First-principles data

| Crystal | Symmetry | Method | Result | expt. |
|---|---|---|---|---|
| IrNi2Ta | Cmcm | r2SCAN | density of states at the Fermi level with spin-orbit coupling 0.29 per eV per atom; SOC-corrected cohesive energy 6.26 eV atom⁻¹ | - |
| Ba2Au3ZnSb4 | P-4m2 | r2SCAN+rVV10 | spectral position of the reflectivity minimum 600 nm; minimum reflectance of the dip 45 % | - |
| CeNaRb2F6 | I4/m | r2SCAN+U shifted to the HSE06 gap | n(E ⊥ c) at 589 nm 1.45; refractive index for 589 nm light polarised parallel to the c-axis 1.46 | - |
| La2MnPt4Sb3 | P-4m2 | r2SCAN | resistivity–mean free path product along the worst axis 37.3 ×10⁻¹⁶ Ω m² | - |
| Pb2Cs2TeS2 | C2/m | r2SCAN+rVV10 | mean atomic volume 41.2 A^3/atom | - |
| dhcp palladium | - | r2SCAN | d ln M/d ln V 0.25; bulk modulus (K) 183 GPa | Pd (Fm-3m): bulk modulus 181 GPa |
| FrCuF3 | I4/mcm | r2SCAN | mh* (ab plane) 3.3 m_e | - |
| GaCuMn | P-62m | r2SCAN | total magnetic moment per atom 0.00 μB per atom | - |